hybrid DFT (HSE06) run on Sr-Rh-Ga compound SrRhGa3 (I4mm, tetragonal) finished: lowest zone-centre optic mode frequency (negative when imaginary) = 83.37 cm^-1
AM05 run on ordered Ba0.2Ca0.8Te (C2/m, monoclinic) (remark: doubtful: it includes the strain energy of another functional's geometry) finished: formation energy from the elements = -1.63 eV atom⁻¹
PET-OMat-S (machine-learned potential) run on Pt-Cu compound Pt3Cu2 (R-3m, rhombohedral) finished: GH = 72.90 GPa, Hill Young's modulus EH = 195.1 GPa, elastic stiffness constant C11 = 348.1 GPa, elastic stiffness constant C12 = 142.4 GPa, elastic stiffness constant C13 = 133.6 GPa, elastic stiffness constant C33 = 298.1 GPa
PET-OMAD-S (machine-learned potential) run on Ta2NbWSe6 (R3) finished: lowest zone-centre optic mode frequency (negative when imaginary) = 84.37 cm^-1
optPBE-vdW run on Zn-Al compound Zn3Al (Cmmm, orthorhombic) (remark: doubtful) finished: DOS within ~0.2 eV of EF = 0.289 states/eV per atom
HSEsol run on V-Pt-Zn compound VPt3Zn2 (P4/mmm, tetragonal) finished: incompressibility = 228 GPa
DFT (PBEsol) run on Ni-Cu-In compound NiCuIn4 (I422, tetragonal) finished: calculated bandgap = 0.00 eV
WC run on anti-PbCl2-type dirubidium telluride (remark: doubtful: it includes the strain energy of another functional's geometry) finished: formation energy from the elements = -0.98 eV atom⁻¹
DFT (PBEsol) run on TiNbGe (P4/nmm) finished: lowest zone-centre optic mode frequency (negative when imaginary) = 97.01 cm^-1, basal-plane ρe-ph at 300 K = 15.51 uOhm cm, phonon-limited electrical resistivity ρc at 300 K = 42.09 uOhm cm, λ = 0.297, electronic mean free path ℓ at 300 K = 6.620 nm
DFT (PBEsol) run on Ba2PtAgN (P4/mmm) finished: incompressibility = 63 GPa
HISS+SOC run on ZrVSi (P4/nmm) (remark: without LO-TO splitting) finished: ω_max(Γ) = 396 cm^-1
CHGNet 0.3.0 (machine-learned potential) run on NiAs-type PtSn (P63/mmc) (remark: doubtful: it relaxed to a cell whose proportions differ from the given one's by over 8%) finished: mean atomic volume = 20.7 Å³ per atom [lab value: volume 19.81 Å³/atom (diffraction)]
DFT (r2SCAN) run on Zr2SnS5Se (P3m1) finished: calculated min. direct gap = 1.371 eV
DFT-LDA run on W-Mn compound W3Mn (Cmmm, orthorhombic) (remark: doubtful: it includes the strain energy of another functional's geometry) finished: formation energy from the elements = 0.14 eV atom⁻¹
DFT (PBEsol) run on Ag-Ti-Al compound Ag3TiAl4 (P4/mmm, tetragonal), on the lattice of Ag3CoAl4 finished: lowest zone-centre optic mode frequency (negative when imaginary) = 66.36 cm^-1
HSE06+D3 run on SiSSe (Ima2), at 8 GPa finished: calculated min. direct gap = 3.056 eV
DFT (r2SCAN) run on La2Ag3Ga (Cm) finished: electron-phonon resistivity at 300 K = 66.5 uOhm cm
RPA@r2SCAN run on ordered Mg0.5Cd0.5O (R3m, rhombohedral) finished: total energy with respect to the R-3m structure = 93.25 meV atom⁻¹
HSE06+D3 run on oxygen (O) (Cmcm, orthorhombic), at 6 GPa finished: calculated bandgap = 1.96 eV
DFT (PBEsol) run on WAs2 (C2/m), +1% biaxial strain in the (001) plane finished: DOS within ~0.2 eV of EF = 0.406 states/eV per atom, elastic strain energy = 3.191 meV atom⁻¹, mean in-plane stress σ∥ (positive = tensile) = 2.899 GPa
MACE-MPA-0 (machine-learned potential) run on barium calcium tin sulfide Ba3Ca2SnS6 (C2, monoclinic) finished: formation energy from the elements = -1.77 eV atom⁻¹
DFT (r2SCAN) run on Nb3W (Fm-3m) finished: DOS within ~0.2 eV of EF = 1.065 states/eV per atom, average Fermi velocity = 6.072 10⁵ m/s, ħω_p (directional average) = 8.604 eV, directionally averaged resistivity–mean free path product = 4.907 10⁻¹⁶ Ω m²
DFT-LDA run on face-centered cubic metallic silver, +0.75% biaxial strain in the (110) plane finished: mean atomic volume = 16.2 Å³ per atom [lab value: unstrained Ag (Fm-3m): volume 17.05 Å³/atom (293 K, diffraction)]
PET-OMat-S (machine-learned potential) run on B2NP (P-4m2, tetragonal), +3% biaxial strain in the (110) plane, other dimensions held (remark: without LO-TO splitting) finished: ω_max(Γ) = 908 cm^-1
DFT (r2SCAN) run on Nb3Fe (Fm-3m) (remark: doubtful: a missing or small moment may come from starting with too little spin, or none) finished: DOS within ~0.2 eV of EF = 0.709 states/eV per atom, average Fermi velocity = 4.007 10⁵ m/s
DFT (r2SCAN) run on Zr-Cd-Ag compound Zr4CdAg (P4/mmm, tetragonal) finished: product of resistivity and electron mean free path along the c direction = 36.09 10⁻¹⁶ Ω m²
r2SCAN+SOC run on Zr2NTe (P6_3/mmc, hexagonal) finished: mean atomic volume = 17.7 Å³ per atom
DFT-LDA run on CsTlO2 (R-3m) finished: mean atomic volume = 17.7 Å³ per atom
DFT (PBEsol) run on Ti2Pt2GeSi (R3m, rhombohedral), -1.5% uniaxial strain along [0001] finished: calculated min. direct gap = 1.177 eV
DFT (PBEsol) run on ordered In0.5Ga0.5Te (I4/mcm, tetragonal), -1.5% uniaxial strain along [100], other dimensions held finished: elastic strain energy = 0.967 meV atom⁻¹, stress along the uniaxial loading direction (positive for tension) = -0.742 GPa
HISS run on CuHg2AlS4 (I-42m) finished: mean atomic volume = 21.8 Å³ per atom
HSE12 run on naquite (iron monosilicide), +2% biaxial strain in the (001) plane (remark: doubtful: the k-points may have missed a band edge, or a crossing of bands) finished: calculated min. direct gap = 2.001 eV [lab value: unstrained FeSi (P213): smallest direct gap 0.08 eV (single crystal, 4.2 K, infrared reflectivity and THz spectroscopy)]